Computed values

| Compound | Space group | System | Theory | Cell volume per atom [Å^3/atom] | experiment |
|---|---|---|---|---|---|
| ordered Si0.125Ge0.875 | P-43m | - | DFT-PBEsol | 22.6 | - |
| wurtzite InAs | P63mc | (11-20) plane strained biaxially by -1.2% | SevenNet-l3i5 (machine-learned potential) | 29.2 | unstrained InAs (F-43m): volume = 27.79 Å³/atom (diffraction) |
| ordered Mg0.25Zn0.75Se | R-3m | - | SevenNet-l3i5 (machine-learned potential) | 19.8 | - |
| Hf5CN4 | C2/m | uniaxial [010] strain of -0.5% | PET-MAD-S 1.6 (machine-learned potential) | 11.8 | - |
| Zn2KBO3Cl2 | R32 | (0001) plane strained biaxially by +0.8% | DFT-PBEsol | 20.4 | - |
| YMn4Cu3O12 | Im-3 | - | PBE+U | 10.2 | volume = 9.54 Å³/atom (diffraction) |
| monoclinic KO3Cl | - | - | DFT-PBEsol | 17.2 | volume = 17.05 Å³/atom (diffraction) |
| VZnSrO4 | I4mm | - | DFT-PBE | 12.6 | - |
| AlGaInSb3 | P63mc | - | DFT-PBEsol | 30.8 | - |
| monoclinic ZrO2 | - | - | DFT-PBEsol | 11.6 | volume = 11.88 Å³/atom (diffraction) |
| GeCSi6 | Cm | (100) plane strained biaxially by -2.4% | optB88-vdW | 18.2 | - |
| RuCrWB2 | Pnnm | - | DFT-PBE | 10.4 | - |